Calculated properties

formula  space group  case  measured  functional  remark  calculated band gap [eV]
AgCd2GaS4  Pmn21  -1.5% biaxial strain in the (001) plane  unstrained AgCd2GaS4 (Pmn21): band gap 2.15 eV (300 K)  DFT (PBEsol)  -  1.0
MgHg3Te4  P-43m  -  -  hybrid DFT (HSE06)  -  0.7
Cs5AuO2Se  #123  -  -  LAK  -  1.1
intermetallic Sc4AgZn2Al  #12  C2/m atomic arrangement  -  DFT (r2SCAN)  -  0.0
K2PdS2  Cmc21  -  -  hybrid DFT (HSE06)  -  2.3
KRb5Ag2Br4 (potassium rubidium silver bromide)  #12  -  -  mTASK  -  4.1
NaScBi2O6 (sodium scandium bismuth oxide)  #146  -  -  hybrid DFT (HSE06)  -  1.9
Ir2PtPd  P4/mmm  on the lattice of Ir2PtNi  -  hybrid DFT (HSE06)  -  0.0
Mn3IrRhSe8 (manganese iridium rhodium selenide)  #8  at 2 gigapascals  -  vdW-DF  not the ground state  0.0
SnGeO2  #7  -  -  r²SCAN+rVV10  -  2.0
Na3TaSeTe3  #160  -  -  revM11  -  5.7
Cs3In3As2  R-3m  -  -  hybrid DFT (HSE06)  -  0.0